Calculated properties

| crystal | symmetry | system | method | remark | result | lab value |
|---|---|---|---|---|---|---|
| F6NiTa | No. 225 | - | PET-OMat-S (machine-learned potential) | without LO-TO splitting | top zone-centre optical mode 683 cm⁻¹ | - |
| 33R-silicon carbide | - | - | MEAM (force field) | - | average volume per atom 10 Å³ per atom | SiC (P3m1): volume = 10.35 Å³/atom (diffraction) |
| AsGaIn3P3 | No. 38 | - | PBEsol | without LO-TO splitting | top zone-centre optical mode 331 cm⁻¹ | - |
| As3Ga5PSb | No. 160 | - | PET-OMAD-S (machine-learned potential) | - | lowest ω_opt(Γ) (< 0 if imaginary) 38.06 cm⁻¹ | - |
| GeHgRb2Se4 | No. 121 | -1.5% biaxial strain in (100), no Poisson relaxation | LDA | - | calculated Eg (direct) 1.621 eV | - |
| NaP2RbZn2 | No. 164 | - | PBE0 | - | calculated E_gap 2.3 eV | - |
| ZrNi4Ag | F-43m | +2.4% biaxial strain in the (001) plane, other dimensions held | PBEsol | - | out-of-plane (c-axis) ρλ product 12.44 10⁻¹⁶ Ω m²; strain energy per atom 19.11 meV atom⁻¹; direction-averaged in-plane stress σip (positive for tension) 9.341 GPa | - |
| AgRh2Y3 | No. 123 | +0.75% (001) biaxial strain | PET-OMAD-S (machine-learned potential) | - | lowest ω_opt(Γ) (< 0 if imaginary) 57.66 cm⁻¹ | - |